Calculations on Hf2IrSi2 [C2/m] (at 8 GPa) with r2SCAN+rVV10 yield a DOS within ~0.2 eV of EF of 0.414 states/eV per atom.

With PET-MAD-S 1.6 (machine-learned potential), we obtain for SrPtCuGa2 [P4/nmm] (+1.5% (001) biaxial strain) an energy relative to the unstrained structure of 2.288 meV atom⁻¹ and a mean in-plane stress σ∥ (positive = tensile) of 1.275 GPa.

Calculations on CoFe6Ni7 [P4/mmm] with BEEF-vdW yield a theoretical band gap of 0.00 eV.

Calculations on HfSn2TiS8 [C2/m] with PET-OMAD-S (machine-learned potential) (remark: without LO-TO splitting) yield a highest phonon wavenumber at q = 0 (without LO–TO splitting) of 331 1/cm.

Calculations on beta-beryllium nitride (+3% (0001) biaxial strain) with DFT-HSE06 yield a strain perpendicular to the (0001) plane of -1.033 %.

With DFT-PBEsol, we obtain for VMnCo4Ga2 [R-3m] (R-3m ordering, 100% unlike pairs) a net magnetization of 0.75 Bohr magnetons per atom.

With B1WC, we obtain for Bi2Te3 [R-3c] a mean atomic volume of 36.7 Å³ per atom. When Bi2Te3 (R-3m) is measured, the volume is 33.95 Å³/atom (diffraction).

Calculations on La3ScPt4 [P4/mmm] (fixed Ca3ScPt4 cell) with PBEsol+SOC (remark: doubtful) yield a DOS within ~0.2 eV of EF of 0.705 states/eV per atom.

With HSE06+D3(BJ), we obtain for C6Cl4S4 [P2_1/c] (+2.4% strain along [001], no Poisson relaxation) an electron effective mass m* of 1.29 mₑ.

With PET-OMat-S (machine-learned potential), we obtain for IrCuZnGa [I-4m2] a stiffness matrix element C44 of 66.23 GPa, an isotropic Poisson ratio (VRH) of 0.354, a longitudinal acoustic velocity (polycrystalline average) of 4.448 km s⁻¹, a transverse sound velocity vt of the polycrystalline aggregate of 2.114 km s⁻¹ and a θD from elastic constants of 295.6 K.

Calculations on BaAu2HfSe4 [I222] with DFT-HSE06 yield a formation energy of -1.14 eV atom⁻¹.

Calculations on LuSb2O4Cl [P4/mmm] with SevenNet-l3i5 (machine-learned potential) yield a mean atomic volume of 15.6 Å³ per atom.